Computed values

tetragonal Mg2PdZn (P4/mmm), ε = +1% along [001], all other strain components zero
functional: PBEsol
density of states within about 0.2 eV of the Fermi level: 0.306 states/eV per atom

trigonal MoNiCu (P3m1)
functional: r²SCAN
density of states within about 0.2 eV of the Fermi level: 1.097 states/eV per atom
mean Fermi velocity: 3.852 10⁵ m/s

tetragonal Ag2InSn (P4/mmm)
functional: LAK
density of states within about 0.2 eV of the Fermi level: 0.301 states/eV per atom
mean Fermi velocity: 12.16 10⁵ m/s

trigonal MoReS3Se (P3m1), under biaxial strain of +1.5% in the (0001) plane
functional: r²SCAN
density of states within about 0.2 eV of the Fermi level: 0.475 states/eV per atom

tetragonal Ce2BiO2 (I4/mmm)
functional: SCAN
remark: doubtful: the average over energy may be far from the value at the Fermi level itself, and can even change the other way
density of states within about 0.2 eV of the Fermi level: 1.003 states/eV per atom

TaNbAsP (Imm2), +1.6% uniaxial strain along [010]
functional: r²SCAN
density of states within about 0.2 eV of the Fermi level: 0.136 states/eV per atom
energy relative to the unstrained cell: 2.931 meV/atom
uniaxial stress, positive in tension: 3.564 GPa

cubic K2TaCl6 (Fm-3m), at p = 1 GPa
functional: RPBE
density of states within about 0.2 eV of the Fermi level: 0.760 states/eV per atom

full-Heusler Ni2MnSn
functional: PBEsol
density of states within about 0.2 eV of the Fermi level: 0.662 states/eV per atom
mean Fermi velocity: 4.382 10⁵ m/s
spin polarisation near the Fermi level: -27.64 %
largest spin moment on one atom: 3.360 μB

cubic NbO (Pm-3m)
functional: r2SCAN+rVV10
density of states within about 0.2 eV of the Fermi level: 0.331 states/eV per atom

tetragonal Sr2HfNbO6 (P4/mmm)
functional: r²SCAN
density of states within about 0.2 eV of the Fermi level: 0.235 states/eV per atom

hexagonal Fe3Sn, spin-polarized, FM
functional: PBEsol
density of states within about 0.2 eV of the Fermi level: 0.647 states/eV per atom
spin polarisation near the Fermi level: -2.91 %
largest spin moment on one atom: 2.348 μB
lab value: Fe3Sn (D0_19, P63/mmc): ordered moment = 2.27 μB (for Fe, 77 K)

rock salt LaS (Fm-3m), at p = 1 GPa
functional: PBEsol+SOC
density of states within about 0.2 eV of the Fermi level: 0.581 states/eV per atom
mean Fermi velocity: 6.830 10⁵ m/s

PtAgCu2 (P2/m), +2% biaxial strain in the (001) plane, other dimensions held
functional: PBEsol
density of states within about 0.2 eV of the Fermi level: 0.341 states/eV per atom
mean Fermi velocity: 7.408 10⁵ m/s
energy relative to the unstrained cell: 12.96 meV/atom
mean in-plane stress, positive in tension: 7.182 GPa

cubic Laves phase LuAl2
functional: MS2
density of states within about 0.2 eV of the Fermi level: 0.571 states/eV per atom

CuSbSe2 (P3m1)
functional: r²SCAN
density of states within about 0.2 eV of the Fermi level: 0.468 states/eV per atom
mean Fermi velocity: 4.051 10⁵ m/s

1T-VTe2 (P-3m1)
functional: LDA
density of states within about 0.2 eV of the Fermi level: 0.877 states/eV per atom
largest spin moment on one atom: 0.000 μB

hexagonal BiTaS4 (P-6m2)
functional: LAK
density of states within about 0.2 eV of the Fermi level: 0.689 states/eV per atom

δ-TiH2 (Fm-3m), at p = 1.5 GPa
functional: BLYP
density of states within about 0.2 eV of the Fermi level: 0.619 states/eV per atom
mean Fermi velocity: 1.833 10⁵ m/s

orthorhombic AuBiH4 (Cmmm)
functional: LAK
density of states within about 0.2 eV of the Fermi level: 0.185 states/eV per atom

CdLaPd (P-62m)
functional: PBEsol
density of states within about 0.2 eV of the Fermi level: 0.670 states/eV per atom

tetragonal HfW2Ge3Si3 (I4mm)
functional: MS2
density of states within about 0.2 eV of the Fermi level: 0.237 states/eV per atom

hexagonal GaAlNP (P-6m2)
functional: PBEsol
remark: doubtful
density of states within about 0.2 eV of the Fermi level: 0.077 states/eV per atom

MnFePt (P3m1)
functional: PBEsol
remark: not the ground state; doubtful
density of states within about 0.2 eV of the Fermi level: 1.009 states/eV per atom

B2 MgAg
functional: PBE
density of states within about 0.2 eV of the Fermi level: 0.283 states/eV per atom
mean Fermi velocity: 12.69 10⁵ m/s

hexagonal Ca3Hg3As2P (P-6)
functional: PBEsol+D3(BJ)
density of states within about 0.2 eV of the Fermi level: 0.396 states/eV per atom

orthorhombic AgCuNiSn (Pmm2), -3% [001] uniaxial strain
functional: PBE
density of states within about 0.2 eV of the Fermi level: 0.445 states/eV per atom
energy relative to the unstrained cell: 3.776 meV/atom
uniaxial stress, positive in tension: -2.537 GPa

orthorhombic FeCoPtNi (Pmmm), at p = 6 GPa
functional: WC
density of states within about 0.2 eV of the Fermi level: 0.694 states/eV per atom
spin polarisation near the Fermi level: -46.09 %
largest spin moment on one atom: 2.816 μB

tetragonal Sr2FeTaO6 (P4/mmm), -1.6% [100] uniaxial strain
functional: r²SCAN
density of states within about 0.2 eV of the Fermi level: 0.150 states/eV per atom
spin polarisation near the Fermi level: -68.56 %
largest spin moment on one atom: 3.998 μB
energy relative to the unstrained cell: 3.581 meV/atom
uniaxial stress, positive in tension: -5.540 GPa

trigonal In2AlN2Sb (P3m1)
functional: PBEsol+D3(BJ)
density of states within about 0.2 eV of the Fermi level: 0.223 states/eV per atom

monoclinic BiVS4 (P2/m), +3% biaxial strain parallel to (100), zero out-of-plane strain
functional: LDA
density of states within about 0.2 eV of the Fermi level: 0.406 states/eV per atom

trigonal SrMn2As2 (P-3m1), under biaxial strain of -1% in the (0001) plane
functional: r²SCAN
remark: not the ground state
density of states within about 0.2 eV of the Fermi level: 0.792 states/eV per atom
spin polarisation near the Fermi level: -35.78 %
largest spin moment on one atom: 3.160 μB
lab value: unstrained SrMn2As2 (trigonal CaAl2Si2-type, P-3m1): ordered moment = 3.6 μB (for Mn, neutron diffraction)

cubic Laves phase CaAl2
functional: rev-vdW-DF2
density of states within about 0.2 eV of the Fermi level: 0.474 states/eV per atom
shear modulus (Hill average): 40.70 GPa
Young's modulus (Hill average): 97.00 GPa
elastic constant C11: 106.1 GPa
elastic constant C12: 25.61 GPa
elastic constant C44: 41.01 GPa
lab value: Young's modulus = 85.5 GPa (nanoindentation), C11 = 97 GPa